First-principles data

According to WC, strontium titanate (space group Amm2, No. 38) (lattice fixed to that of BaTiO3) has a calculated smallest direct gap of 3.035 eV. In the lab, unstrained SrTiO3 (perovskite, Pm-3m) shows a smallest direct gap of 3.75 eV (ellipsometry). At the rSCAN level, a 2D form of yttrium chloride shows a calculated smallest direct gap of 5.678 eV. According to PBEsol, ScNbO4 (space group P-4m2) (at 4 GPa) has a calculated smallest direct gap of 2.125 eV. Measurements on ScNbO4 (P2/c) find an optical gap of 4.8 eV (from a fit with excitons, not a Tauc plot, at room temperature, by diffuse reflectance, on a powder). At the PBE0 level, 2H-silicon carbide (space group P63mc, No. 186) (initialized in the wurtzite phase) shows a calculated smallest direct gap of 5.786 eV. In the lab, SiC (3C, F-43m) shows a smallest direct gap of 6.0 eV (298 K). According to HSE06@PBE, alpha-Hg2MoO4 (space group C2/c) (+2.4% uniaxial strain along [001], other dimensions held) has a calculated smallest direct gap of 2.732 eV. At the r2SCAN level, MgBeO2 (space group P3m1, No. 156) shows a calculated smallest direct gap of 5.269 eV. At the PBEsol level, quartz-type germanium dioxide shows a calculated smallest direct gap of 3.257 eV. In experiments on it, the band gap is 6.6 eV (hexagonal, quartz type). According to PBE0@PBE, rutile zinc fluoride (space group P42/mnm, No. 136) ((001) biaxial strain, ε = +0.8%) has a calculated smallest direct gap of 6.894 eV. In the lab, unstrained ZnF2 (P42/mnm) shows a band gap of 7.0 eV. At the HSE06@PBE level, PbCd2F6 (space group I4/mmm, No. 139) ((001) biaxial strain, ε = +3%) shows a calculated smallest direct gap of 4.667 eV. At the PBE0+D4 level, Na2CaNI (space group P4/mmm) (-1.5% uniaxial strain along [100]) shows a calculated smallest direct gap of 1.651 eV. According to HSE06@PBE, ordered AlAs0.5Sb0.5 (space group C222, No. 21) has a calculated smallest direct gap of 1.718 eV. At the WC level, Cs5Sr2As3 (space group I4/mmm, No. 139) ((100) biaxial strain, ε = +0.75%) shows a calculated smallest direct gap of 0.327 eV. At the PBEsol level, a 2D form of ordered W0.5Mo0.5S2 (uniaxially strained in-plane by -0.75%, normal to a shortest lattice vector) shows a calculated smallest direct gap of 1.840 eV. At the LDA level, AlB2N3 (space group Amm2, No. 38) shows a calculated smallest direct gap of 3.129 eV. According to HSE06@PBE, Ca2MgH4As2O10 (space group P-1) has a calculated smallest direct gap of 6.032 eV. According to PBEsol, zinc indium selenide (space group Fd-3m, No. 227) has a calculated smallest direct gap of 0.298 eV. Experiment gives ZnIn2Se4 (alloy, I-42m) a smallest direct gap of 1.82 eV.